Computed values

IrCaO3 (space group Pnma, orthorhombic) by DFT (r2SCAN) → logarithmic volume derivative of the magnetic moment 0.25, incompressibility K 191 GPa; vs experiment: bulk modulus 198 GPa (single crystal, single-crystal compression to 8 GPa)
YPd7Sn2 (space group I4/mmm) by DFT (r2SCAN) → Sn 5p electron count per atom (filled states) 2.5, band center ε_5p − EF of occupied Sn states -3.56 eV
SrCoN (space group P42/mmc) by DFT (r2SCAN) → real permittivity ε′ at 633 nm 16, imaginary part of the dielectric constant at a wavelength of 633 nm 11
CuCo2Ge (space group I4/mmm, tetragonal) by DFT (r2SCAN) → heat of formation 0.06 eV atom⁻¹
NiLuCsO3 (space group Cmcm, orthorhombic) by r2SCAN+U → hole effective mass along the c axis 1.8 m₀, a-axis hole mass mh,a 7.0 m₀, hole effective mass along the b axis 14 m₀
C10H6O4N4 (space group Fmmm, orthorhombic) by r2SCAN+rVV10 → shear elastic modulus 17.1 GPa, Young's modulus 43.9 GPa, Poisson's ratio (μ) 0.28, theoretical density 1.83 g cm⁻³, incompressibility K 19.2 GPa, A^U 49
PaPb2Rb2S6 (space group C2/m, monoclinic) by r2SCAN+rVV10 → principal EFG component Vzz at the Rb site -4.82 ×10²¹ V/m², electric field gradient asymmetry η at the rubidium nucleus 0.41, abs(CQ) for Rb 15.6 MHz, highest zero-field quadrupole resonance frequency of the Rb nuclei 7.99 MHz, principal EFG component Vzz at the Pb site 3.98 ×10²¹ V/m², electric field gradient asymmetry η at the lead nucleus 0.03
Zr4BN2 (space group Cmcm, orthorhombic) by DFT (r2SCAN) → unscreened Drude ħω_p 2.87 eV, smallest eigenvalue of the unscreened plasma frequency tensor 2.59 eV, energy of the lowest plasmon mode 17.34 eV, opaque-surface solar absorptance α_sol 47 %, visible light transmittance of a 10 nm film 31 %, spectral extent of optical hyperbolicity 0.00 eV